{"formula": "3R-AgInO2", "case": "-1.2% (10-10) biaxial strain", "xc": "DFT (PBEsol)", "E_strain [meV/atom]": 3.459, "average in-plane normal stress (+ tensile, − compressive) [GPa]": -3.209}
{"formula": "InGaNAs", "sg": "Pmm2", "case": "-3% (100) biaxial strain", "xc": "PET-OMat-S (machine-learned potential)", "atomic volume [Å³/atom]": 19.0}
{"formula": "InGa4P2Bi3", "sg": "R3m", "xc": "PET-MAD-S 1.6 (machine-learned potential)", "remark": "without LO-TO splitting", "top zone-centre optical mode [cm-1]": 340}
{"formula": "FeAlNAs", "sg": "P3m1", "xc": "SCAN", "remark": "not the ground state", "atomic volume [Å³/atom]": 16.0}
{"formula": "SnGe9Si6", "sg": "P3m1", "xc": "DFT (PBE)", "E_form [eV/atom]": 0.06}
{"formula": "Mg4PbSiO8", "sg": "F-43m", "xc": "DFT (PBEsol)", "lattice parameter a [Å]": 8.447, "ρ [g/cm^3]": 5.075, "avg. NN distance rNN [Å]": 1.895}
{"formula": "spinel Na2WO4", "xc": "DFT (PBEsol)", "me* [m_e]": 0.52}
{"formula": "NbMo3N4", "sg": "C2/m", "case": "+0.5% (010) biaxial strain", "xc": "DFT (PBE)", "atomic volume [Å³/atom]": 10.3}
{"formula": "VSnS4", "sg": "P3m1", "case": "-1.5% (0001) biaxial strain", "xc": "DFT-LDA", "largest local magnetic moment (spin contribution) [μ_B]": 1.092}
{"formula": "PtZn", "sg": "R-3m", "xc": "r2SCAN meta-GGA", "average DOS within approximately ±0.2 eV of the Fermi level [states/eV per atom]": 0.461, "mean Fermi velocity ⟨vF⟩ [10⁵ m/s]": 7.557}
{"formula": "CsBrF", "sg": "I4/mmm", "case": "-1.5% biaxial strain in the (001) plane", "xc": "DFT (PBE)", "atomic volume [Å³/atom]": 29.8}
{"formula": "AsSbSTe2", "case": "2D form, -1.5% in-plane biaxial strain", "xc": "LAK", "remark": "doubtful", "ionisation energy [eV]": 5.97}
{"formula": "LaLuV2O8", "sg": "I-4m2", "xc": "DFT (PBEsol)", "me* [m_e]": 1.17}
{"formula": "Nb2W2Mo", "sg": "Cm", "case": "-1.5% biaxial strain in the (001) plane", "xc": "DFT (PBEsol)", "average DOS within approximately ±0.2 eV of the Fermi level [states/eV per atom]": 0.506, "E_strain [meV/atom]": 8.207, "average in-plane normal stress (+ tensile, − compressive) [GPa]": -5.119}
{"formula": "La2Y2Lu2O9", "sg": "P3m1", "xc": "r2SCAN meta-GGA", "E_form [eV/atom]": -3.72}
{"formula": "TiSnS4", "case": "sheet, -2.4% biaxial strain in its plane", "xc": "r2SCAN meta-GGA", "CBM depth below vacuum [eV]": 6.36}
{"formula": "AgAuO", "sg": "Cmme", "xc": "HSE06 hybrid DFT", "calculated bandgap energy [eV]": 1.67}
{"formula": "ZrTiO4", "sg": "Cmmm", "case": "+1.6% (100) biaxial strain, out-of-plane dimension fixed", "xc": "DFT (PBE)", "calculated bandgap energy [eV]": 2.11, "observed": "unstrained ZrTiO4 (alloy, Pbcn): band gap 3.65 eV (diffuse reflectance at room temperature)"}
{"formula": "trigonal Te", "sg": "P3121", "case": "+1% biaxial strain in the (0001) plane", "xc": "PBE+D3(BJ)", "lowest optical-branch frequency at the BZ center (negative for an imaginary mode) [cm-1]": 81.96}
{"formula": "CaCd2AsBi", "sg": "P3m1", "xc": "PET-OMAD-S (machine-learned potential)", "atomic volume [Å³/atom]": 26.5}
{"formula": "SnS2", "case": "sheet, +1.5% biaxial strain in its plane", "xc": "DFT-LDA", "ionisation energy [eV]": 6.99}
{"formula": "WTiO4", "sg": "Pmn21", "case": "+1% (001) biaxial strain", "xc": "DFT (PBEsol)", "calculated bandgap energy [eV]": 0.00}
{"formula": "Rb3NiV2O8", "sg": "P-3m1", "xc": "PBE+U", "E_form [eV/atom]": -2.08}
{"formula": "HfPtSi", "sg": "Pnma", "case": "+1.5% biaxial strain in the (001) plane", "xc": "DFT (PBEsol)", "atomic volume [Å³/atom]": 16.1, "observed": "unstrained HfPtSi (Pnma): volume 15.91 Å³/atom (diffraction)"}
{"formula": "Pt2NI", "sg": "P-4m2", "xc": "DFT (PBEsol)", "atomic volume [Å³/atom]": 18.3}
{"formula": "CsBiO3", "sg": "Pm-3m", "xc": "DFT (PBEsol)", "atomic volume [Å³/atom]": 16.4}
{"formula": "Pb3C2Ge", "sg": "P3m1", "case": "at 3 GPa", "xc": "DFT-LDA", "lattice parameter a [Å]": 3.612, "c-axis lattice parameter [Å]": 21.84, "ρ [g/cm^3]": 9.666, "avg. NN distance rNN [Å]": 2.379, "minimum first-shell coordination distance d_min of Ge [Å]": 2.716, "maximum distance from Ge to its first-shell neighbors [Å]": 3.041}
{"formula": "HfO2", "sg": "P6222", "xc": "r2SCAN meta-GGA", "calculated bandgap energy [eV]": 4.97, "observed": "HfO2 (monoclinic, P21/c): band gap 5.8 eV"}
{"formula": "AuSn2", "sg": "Pbca", "case": "+1.5% biaxial strain in the (001) plane", "xc": "DFT-LDA", "calculated bandgap energy [eV]": 0.00, "observed": "unstrained AuSn2 (Pbca): band gap 0 eV (a metal, no gap)"}
{"formula": "HgZnSeTe", "sg": "P3m1", "xc": "MACE-MPA-0 (machine-learned potential)", "remark": "without LO-TO splitting", "top zone-centre optical mode [cm-1]": 158}
{"formula": "AuSn2Sb2", "sg": "C222", "case": "uniaxial strain ε = -0.75% along [100]", "xc": "r2SCAN meta-GGA", "maximum distance from Sb to its first-shell neighbors [Å]": 3.103}
{"formula": "PbZnTe2", "sg": "P3m1", "xc": "optB88-vdW", "E_form [eV/atom]": -0.39}